Computed values

orthorhombic perovskite sodium iron trifluoride(100), t_film = 11.3 Å by HISS -> magnetic moment 0.80 μB per atom
Ni6AuIn4Bi (P-6m2), Sn_In center (site 2 of 3), 1 in every 12 substituted by BEEF-vdW -> density of states within about 0.4 eV of the Fermi level 0.607 states/eV per atom
Y2IrSi2(100) (P4/mbm), t_film = 6.4 Å by PBEsol -> calculated band gap 0.00 eV
cadmium(II) telluride(100) (Pnma), t_film = 14.1 Å by HSE06 -> calculated smallest direct gap 1.420 eV; vs experimental value: bulk CdTe (cubic, F-43m): band gap 1.45 eV
TiSi3TaC5 (P3m1), N_C center (site 2 of 5), 1 in every 20 substituted by r2SCAN -> lattice constant a 3.172 Å, lattice constant c 13.31 Å, mean distance from the doped site to its 4 nearest neighbours 1.961 Å, change in volume per atom -0.575 %
zinc carbodiimide (I-42d) by HSE06 -> volume 13.5 Å³ per atom; vs experimental value: volume 13.16 Å³/atom (293 K, diffraction)
CuC2NH2Br (P-1), sheet, 2 layers by HSE06+D3 -> electron affinity 3.31 eV
LaAgZn2(110) (Fm-3m), t_film = 4.8 Å by TM -> work function 3.27 eV
LaAuIn5 (P4/mmm) by r2SCAN+SOC -> density of states within about 0.4 eV of the Fermi level 0.413 states/eV per atom
AuCu2Zn (P4/mmm), Li_Zn center, 1 in every 8 substituted by r2SCAN -> substitution energy -0.33 eV
Ru4Ag2Cu5Ni (Cm) by PBEsol -> mean distance from Cu to its 12 nearest neighbours 2.636 Å, mean distance from Ni to its 12 nearest neighbours 2.618 Å
VRh6Ga (P4/mmm) by SG4 -> density of states within about 0.4 eV of the Fermi level 0.924 states/eV per atom